Calculated properties

Q: What does HISS give for double half-Heusler InNi$_2$SbTi$_2$?
A: The second-order elastic constant C$_{33}$ is 250.9 GPa, the second-order elastic constant C$_{44}$ is 74.58 GPa, the ν$_{VRH}$ is 0.277, the longitudinal wave velocity of the polycrystalline aggregate is 5.794 km/s, the speed of sound (shear waves, polycrystal) is 3.219 km/s and the θ$_D$ from the mean sound velocity is 417.2 K.

Q: What does r2SCAN+SOC give for Mg2Hf2Zr (I4/mmm)?
A: The ΔE$_f$ is 0.0 eV atom⁻¹.

Q: What does MACE-MPA-0 (machine-learned potential) give for MgNY$_3$ (Pm$\bar{3}$m)?
A: The Voigt–Reuss–Hill shear modulus is 42.23 GPa, the VRH Young's modulus is 105.8 GPa, the second-order elastic constant C$_{11}$ is 110.2 GPa, the second-order elastic constant C$_{12}$ is 51.46 GPa, the second-order elastic constant C$_{44}$ is 53.89 GPa and the ν$_{VRH}$ is 0.252.

When CuInS2 (I-42d) is measured, the volume is 21.04 Å³/atom (diffraction).
Task: estimate the r2SCAN result for CuAu-ordered CuInS2 (P-4m2).
Answer: average volume per atom 21 Å3/atom